compound & symmetry & theory & atomic volume [Å³ per atom] & measured \\
\hline
Ti3Co4Ga & R-3m & r²SCAN & 12.8 & - \\
BiGaHf2Ti4O16 & P2/c & r2SCAN+rVV10 & 10.7 & - \\
Pd11Ag24Te & Cm & r²SCAN & 16.7 & - \\
CsRb(SH)(SeH) & P4 & r2SCAN+rVV10 & 24.8 & - \\
Ba3LaCu4OSe4F3 & P-1 & r²SCAN & 19.9 & - \\
Ca4V2O9 & P21/c & r2SCAN+U & 14.2 & - \\
CoIn2S4 & Fd-3m & r2SCAN+rVV10 & 20.9 & - \\
Zr5Sb4 & P63/mcm & GGA-PBEsol & 21.5 & - \\
CaV3O4 & Cmmm & r2SCAN+U & 10.8 & - \\
KTaTeO6 & Imma & HSE & 14.9 & - \\
ordered CdSe0.75S1.25 & R3 & r²SCAN & 22.6 & - \\
BaWS4 & I41/a & r²SCAN & 28.9 & - \\
CsSc2Zr4N7 & P-6m2 & r2SCAN+rVV10 & 13.3 & - \\
CoPt2 & P63/mmc & r²SCAN & 14.2 & - \\
Cs2Cu2MgI6 & P21/m & r2SCAN+rVV10 & 36.9 & - \\
ZnPdO3 & R-3 & r²SCAN & 10.6 & - \\
Hf4TlGaPbN2 & Pmn21 & r²SCAN & 17.7 & - \\
BaCu2As2 & I4/mmm & r²SCAN & 20.8 & - \\
orthorhombic copper monotelluride & - & r2SCAN+rVV10 & 22.7 & volume = 21.37 Å³/atom (diffraction) \\
CsSc10Te12 & P-3 & r²SCAN & 28.5 & - \\
GeSb(PO4)3 & R-3 & r²SCAN & 12.4 & - \\
V5O6 & Cm & HSE & 10.2 & - \\
Be15Se17 & Cmm2 & r2SCAN+rVV10 & 17.8 & - \\
Mg3Sn5O13 & P-1 & BEEF-vdW & 12.3 & - \\
MnPd14PtS16 & C2 & r²SCAN & 17.5 & - \\
LaNi2Al3 & P6/mmm & r²SCAN & 16.8 & LaNi2Al3 (Cmcm): volume = 17.06 Å³/atom (diffraction) \\
La2AgPO2 & P3m1 & r²SCAN & 19.9 & - \\
Mg11Al2O2(NH)2(CN2)9Cl2 & P-3m1 & r2SCAN+rVV10 & 11.1 & - \\
BaZr4Tc3As & P4/nmm & r²SCAN & 23.9 & - \\
Cu7NiO8 & P4/mmm & r2SCAN+U & 10.0 & - \\
Cs2ZnO2 & Ibam & r2SCAN+rVV10 & 21.8 & - \\
GeSe2 (germanium diselenide) & P21/c & r2SCAN+rVV10 & 27.6 & - \\